DFT results

At the GGA-PBEsol level, Mn$_{2}$FePtNi$_{4}$ in Pmm2, #25 ((010) biaxial strain, ε$_{∥}$ = +3%, ε$_{⊥}$ = 0) shows a ⟨d$_{NN}$⟩ of 2.531 angstrom, a smallest first-neighbour distance of iron of 2.504 angstrom and a distance from iron to the furthest atom in its first coordination sphere of 2.664 angstrom.

According to PBE+D3(BJ), zincblende CdTe in F$\bar{4}$3m, #216 has a formation energy per atom of -0.3 eV per atom. In experiments on it, the formation enthalpy is -24.33 kcal/mol (ZnS type, 298 K).

At the MACE-MPA-0 (machine-learned potential) level, InGa$_{2}$AlO$_{6}$ in R3, #146 shows a formation energy per atom of -2.2 eV per atom.

At the DFT-LDA level, rock-salt HfN in Fm-3m shows an electronic DOS in a window of about ±0.2 eV centered on the Fermi energy of 0.313 states/eV per atom and a Fermi-surface average of v$_{F}$ of 10.70 10⁵ m/s.

According to GGA-PBE, Sc$_{5}$InN$_{6}$ in P2/m, #10 (uniaxially strained by -2% along [010]) has an effective mass of electrons of 0.27 m₀.

According to SevenNet-0+D3(BJ) (machine-learned potential), Rb$_{2}$K$_{3}$Cl$_{5}$ in C2/m, #12 ((001)-plane biaxial strain: +2%) has an atomic volume of 29 A^3/atom.

According to PET-OMat-S (machine-learned potential), SnBi$_{2}$Se$_{2}$S in Imm2, #44 (+1% axial strain along [010] at fixed cross-section) has an elastic strain energy of 1.123 meV/atom and a σ (uniaxial, tension positive) of 1.314 GPa.

According to MACE-MPA-0 (machine-learned potential), CuSnO$_{2}$ in P4/nmm, #129 has a formation energy per atom of -1.0 eV per atom.

At the SevenNet-0 (machine-learned potential) level, HgSO$_{4}$ in F$\bar{4}$3m, #216 shows a formation energy per atom of -0.9 eV per atom. Measurements on HgSO4 (Pmn21) find a formation enthalpy of -707.5 kJ/mol, or -1.222 eV/atom (298 K).

According to HSE06@PBE, InGaAlP$_{3}$ in P3m1, #156 ((10$\bar{1}$0)-plane biaxial strain: +1%) has a computed E$_{g}$ of 1.9 eV.

According to GGA-PBE, MgTb$_{4}$Ni in F$\bar{4}$3m, #216 has a cell length a of 13.64 angstrom. In experiments on MgTb4Ni (F-43m), a = 13.621 Å (X-ray diffraction).

According to GGA-PBE, SiGe in P3m1, #156 ((0001)-plane biaxial strain: +1%) has a computed smallest direct gap of 0.353 eV.

According to GGA-PBE, La4Fe3Sn8 in Pmm2 has a formation energy per atom of -0.4 eV per atom.

At the PET-OMAD-S (machine-learned potential) level, ScInO$_{3}$ in R3c, #161 ((0001) biaxial strain, ε$_{∥}$ = -4.5%, ε$_{⊥}$ = 0) shows an elastic strain energy of 73.74 meV/atom and an average of the two in-plane principal stresses (tension taken as positive) of -23.95 GPa.

According to GGA-PBE, fcc Au has an elastic stiffness c44 of 26.40 GPa, a Poisson's ratio (Voigt–Reuss–Hill average) of 0.437, a polycrystalline longitudinal sound velocity of 3.013 km s⁻¹, a polycrystalline shear wave velocity of 1.007 km s⁻¹ and a Debye temperature Θ$_{D}$ from the average sound velocity of 130.3 K. In the lab, Au (Fm-3m) shows a C44 of 42 GPa (fcc, 298 K), a Poisson's ratio of 0.42 (fcc), a longitudinal speed of sound of 3316 m/s, a transverse speed of sound of 1200 m/s (293 K, hard drawn) and a Debye temperature of 165 K (low-temperature value).

At the PET-OMat-S (machine-learned potential) level, In$_{2}$O in Pn$\bar{3}$m, #224 shows an atomic volume of 23 A^3/atom.

At the GGA-PBE level, A15 Cr$_{3}$Ge ((001)-plane biaxial strain: -2%) shows an electronic DOS in a window of about ±0.2 eV centered on the Fermi energy of 0.755 states/eV per atom, an elastic strain energy of 16.46 meV/atom and an average of the two in-plane principal stresses (tension taken as positive) of -10.65 GPa.

At the GGA-PBE level, HfZrO$_{4}$ in P2$_{1}$/m, #11 ((010)-plane biaxial strain: -1%) shows a cell length a of 5.201 angstrom, a unit-cell edge length b of 3.636 angstrom, a c of 7.137 angstrom, a density ρ of 8.212 g/cm^3, a ⟨d$_{NN}$⟩ of 2.068 angstrom and a smallest first-neighbour distance of hafnium of 2.057 angstrom.

At the GGA-PBE level, C14 SrMg$_{2}$ in P6$_{3}$/mmc, #194 shows a formation energy per atom of -0.1 eV per atom. When it is measured, the formation enthalpy is -21.4 kJ/mol.

At the PBE+D3(BJ) level, rocksalt MgO (uniaxially strained by +1.5% along [110]) shows a computed smallest direct gap of 4.634 eV. Experiment gives unstrained MgO (Fm-3m) a band gap of 7.8 eV (direct).

At the r²SCAN level, CsMgF3 in Pm-3m shows a density ρ of 4.852 g/cm^3, a ⟨d$_{NN}$⟩ of 2.266 angstrom, a cell length a of 4.185 angstrom and an average of the 12 shortest interatomic distances from the Cs site of 2.959 angstrom.

At the GGA-PBE level, Fe$_{5}$CoB$_{6}$ in Amm2, #38 shows a formation energy per atom of -0.4 eV per atom.

According to LAK, TiWO$_{5}$ in Amm2, #38 (remark: doubtful: it includes the strain energy of another functional's geometry) has a formation energy per atom of -2.7 eV per atom.

According to SevenNet-0 (machine-learned potential), cubic perovskite CaNbO3 in Pm-3m has an atomic volume of 13 A^3/atom.

At the GGA-PBE level, cubic Rb$_{2}$Se shows a cell length a of 8.121 angstrom, a density ρ of 3.100 g/cm^3, a ⟨d$_{NN}$⟩ of 3.516 angstrom, a smallest first-neighbour distance of rubidium of 3.516 angstrom and a distance from rubidium to the furthest atom in its first coordination sphere of 3.516 angstrom. Experimentally, it has a = 8.01 Å (quoted from the D'Ans-Lax handbook) and a density of 3.22 g/cm³.

At the r²SCAN level, LaPd$_{2}$Sb$_{2}$ in P4/nmm, #129 ((100)-plane biaxial strain: +0.5%) shows a c of 10.47 angstrom, a density ρ of 8.581 g/cm^3, a ⟨d$_{NN}$⟩ of 2.802 angstrom, a smallest first-neighbour distance of antimony of 2.610 angstrom, a distance from antimony to the furthest atom in its first coordination sphere of 2.700 angstrom and a (100) out-of-plane strain of -0.701 %. Experimentally, unstrained LaPd2Sb2 (P4/nmm) has a = 4.568, c = 10.266 Å (polycrystal).

According to GGA-PBE, Sr$_{2}$NiOsO$_{6}$ in P4/mmm, #123 has an atomic volume of 12 A^3/atom.

At the GGA-PBE level, Cs2CdSe2O6 in R-3m shows an effective mass of electrons of 0.64 m₀.

According to optB88-vdW, SnSi2O6 in C2 (-1.5% biaxial strain in the (001) plane) has an atomic volume of 13 A^3/atom.

According to PET-MAD-S 1.6 (machine-learned potential), PbAlS$_{2}$F in P4/mmm, #123 (+2.25% [001]/[100] shear strain) (remark: without LO-TO splitting) has a top zone-centre optical mode of 436 cm-1.

At the GGA-PBE level, Pb$_{3}$HfNb$_{2}$O$_{9}$ in Cmmm, #65 ((100)-plane biaxial strain: +2%) shows a computed E$_{g}$ of 0.0 eV.

According to DFT-LDA, Co$_{2}$FeTl in Fm$\bar{3}$m, #225 has a total magnetic moment per atom of 1.3 μB/atom.